Simulation summary

## Al11Cs16Lu5O32 [P1]
HSE results
formation energy: -2.59 eV per atom

## CoF7Li4 [F-43m]
r2SCAN+U results
density: 2.61 g/cm³
energy relative to competing phases: 42 meV/atom

## Co9Cu2O11 [C2/m]
r2SCAN+U results
density: 6.45 g/cm³

## Al2NiY [Cmcm]
derived from the RPA on formation and cohesion (on PBEsol's orbitals) results
heat released on formation per unit weight in the random phase approximation: 1.276 kJ/g

## CuI [Pmm2]
vdW-DF-cx results
cell volume per atom: 26.2 Å3/atom
measured: CuI (F-43m): volume 27.74 Å³/atom (diffraction)

## B2Co3Gd [P6/mmm]
r²SCAN results
bulk modulus B0: 209 GPa

## K4O3Pb [P-1]
HSE results
calculated minimum vertical gap between the valence and conduction bands: 3.29 eV

## GdIr3 [P6_3/mmc]
r²SCAN results
remark: the magnetic order is undecided
largest atom-resolved magnetic moment: 7.06 μB
magnetization: 1.14 T
magnitude of the spin polarization at the Fermi level: 6 %

## CaCd2Si2 [I4/mmm]
r²SCAN results
net magnetic moment μ: 0.00 μ_B/atom

## half-Heusler MgPtSb
r²SCAN results
formation energy: -0.79 eV per atom

## CoN2W [P6_3mc], no spin
r²SCAN results
formation energy: -0.02 eV per atom

## AsBO3 [Pc]
r²SCAN results
net magnetic moment μ: 0.00 μ_B/atom

## LuTe4Tl2Y [I-42m]
HSEsol results
cell volume per atom: 33.2 Å3/atom

## orthorhombic LaO3Sc
HSE results
cell volume per atom: 13.2 Å3/atom
measured: volume 13.31 Å³/atom (diffraction)

## tetragonal BiLaOS2
optB86b-vdW results
cell volume per atom: 22.7 Å3/atom

## RaFe2S4 [I422]
r²SCAN results
formation energy: -1.15 eV per atom

## IrS6Sn2Tl [C2/m]
r2SCAN+rVV10 results
density: 5.32 g/cm³
energy relative to competing phases: -46 meV/atom
E_coh: 4.11 eV per atom

## Lu2HfO5 [Cc]
r²SCAN results
formation energy: -3.79 eV per atom

## Co4LiY [F-43m]
r²SCAN results
net magnetic moment μ: 0.97 μ_B/atom

## AlLiO10Si4 [P2]
r²SCAN results
net magnetic moment μ: 0.00 μ_B/atom

## AuGdNi [Imm2]
GGA-PBE results
density: 11.47 g/cm³
energy relative to competing phases: 85 meV/atom
E_coh: 4.39 eV per atom
density of states at the Fermi energy: 0.70 per eV per atom

## Bi3CsHgMg3 [Pmm2]
r2SCAN+rVV10 results
cell volume per atom: 32.9 Å3/atom

## Al3Co8Mn5 [C2/m]
r²SCAN results
density: 7.37 g/cm³
E_coh: 4.34 eV per atom
density of states at the Fermi energy: 0.38 per eV per atom

## KInBr3 [P-3]
r2SCAN+rVV10 results
density: 3.92 g/cm³
energy relative to competing phases: -29 meV/atom
E_coh: 2.99 eV per atom